Simulation summary

According to HSE06, AgCuFe2Se4 (I-4) has a net magnetic moment μ of 0.0 μB/atom.
According to r2SCAN, the (101) surface of La2Co3CuGe4 (P-4m2) has a γ_surf of 1.4 J/m^2.
At the r2SCAN level, FeAlGe2 (R-3m) shows a net magnetic moment μ of 0.0 μB/atom.
According to r2SCAN+rVV10, KAg5Te2Se (P42/mnm) has a mean atomic volume of 24 Å³/atom.
According to r2SCAN+rVV10, KSbO2 (C2/c) has an E_form of -1.7 eV/atom.
At the r2SCAN level, Hf2V2C3 (101) (C2/m) shows an electron work function of 3.8 eV.
According to r2SCAN, Ba2Y2S5 (Cmcm) has a ρ of 4.07 g cm⁻³, an energy relative to competing phases of 67 meV atom⁻¹ and a cohesion energy of 5.42 eV/atom.
At the r2SCAN level, Th2NiC (Cmcm) shows a net magnetic moment μ of 0.0 μB/atom.
At the r2SCAN level, La3Au4 (R-3) shows a bulk modulus of 75 GPa.
At the r2SCAN level, Lu2MoO5 (C2/m) shows an E_form of -3.2 eV/atom.
At the PBEsol level, HfN (hafnium nitride) (R-3m) shows a bulk modulus of 280 GPa. In experiments on HfN (rock salt, Fm-3m), the bulk modulus is 306 GPa.
According to r2SCAN+rVV10, half-Heusler LiMgSb (F-43m) has a ρ of 3.52 g cm⁻³, an energy relative to competing phases of -87 meV atom⁻¹ and a cohesion energy of 2.76 eV/atom.
At the r2SCAN level, V3In2Sn5 (Fmm2) shows a ρ of 7.08 g cm⁻³, an energy relative to competing phases of 223 meV atom⁻¹, a cohesion energy of 3.37 eV/atom and a density of states at the Fermi energy of 0.61 per eV per atom.
According to r2SCAN, Mg2SiO4 (magnesium orthosilicate) (I-42d) has a bulk modulus of 60 GPa. Experiment gives Mg2SiO4 (orthorhombic, Pnma) a bulk modulus of 128 GPa (polycrystal, 293 K).
At the r2SCAN level, NbO2 (niobium dioxide) (P21) (spin-restricted) shows a mean atomic volume of 12 Å³/atom. In the lab, NbO2 (I41/a) shows a volume of 11.68 Å³/atom (diffraction).
According to PBEsol+DMFT at 600 K with a fixed double counting, paramagnetic, Heusler Co2TiSi (double counting: fixed, bands: pbesol, kelvin: 600) has a DMFT bandgap E_g in the PM phase of 0.0 eV, a DFT+DMFT mass enhancement factor of 1.85, a coefficient of the T-linear electronic heat capacity per formula unit in DMFT of 21.9 mJ/(mol K²), a largest dynamically screened local magnetic moment along a single axis in the paramagnetic phase (DMFT) of 0.46 μB and a maximum DMFT instantaneous local moment √⟨m_z²⟩ of 1.57 μB.
According to r2SCAN, ScIn5O4 (P-3m1) has a mean atomic volume of 18 Å³/atom.
At the r2SCAN level, Cs4AgI3 (Im-3m) shows a computed energy gap of 2.2 eV.
At the r2SCAN+rVV10 level, Ca2Bi2(PO4)3Cl (P1) shows an average potential for lithium uptake down to 1.5 V of 2.68 V, a Li storage capacity down to 1.5 V of 196 mAh/g, a volumetric change when discharged against lithium to a 1.5 V cut-off of 20 % and a maximum relative contribution of bismuth reduction to the capacity of 100 %.
At the r2SCAN+rVV10 level, RuPoBr6 (P1) shows a mean atomic volume of 32 Å³/atom.
According to the RPA on the volume (on r2SCAN's orbitals), Ca7Ni13 (P-6m2) has a volume in the random-phase approximation of 16.32 Å³/atom.
At the r2SCAN level, K2Nb3SbO11 (P1) shows a bulk modulus of 159 GPa.
According to r2SCAN, MnFe5B3 (Amm2) has a mean atomic volume of 9 Å³/atom.
According to r2SCAN, BaNdV2O6 (201) (P4/mmm) has an electron work function of 2.9 eV.
At the r2SCAN+U level, perovskite RbVF3 shows a ρ of 4.37 g cm⁻³ and an energy relative to competing phases of -25 meV atom⁻¹.
According to r2SCAN, Mn2FeGe (112) (I-4m2) has an electron work function of 4.5 eV.
According to the RPA on the volume (on r2SCAN's orbitals), Rh4SbTe3 (P63/mmc) has a volume in the random-phase approximation of 19.63 Å³/atom.
According to r2SCAN, CrMoN2 (R3m) has a ρ of 7.65 g cm⁻³, an energy relative to competing phases of 77 meV atom⁻¹, a cohesion energy of 5.30 eV/atom and a density of states at the Fermi energy of 0.24 per eV per atom.
At the r2SCAN level, Sr3RhO5 (Pmc21) (remark: the magnetic order is undecided) shows a largest atomic magnetic moment of 1.37 μB and a volume magnetization μ_0M of 0.24 T.
At the r2SCAN level, Zn10W3O16 (P3) (no spin) shows a mean atomic volume of 13 Å³/atom.
At the r2SCAN+rVV10 level, Sc3Se5 (C2/m) shows a mean atomic volume of 24 Å³/atom.
According to r2SCAN+U, CaTiP2O6 (P1) has a net magnetic moment μ of 0.0 μB/atom.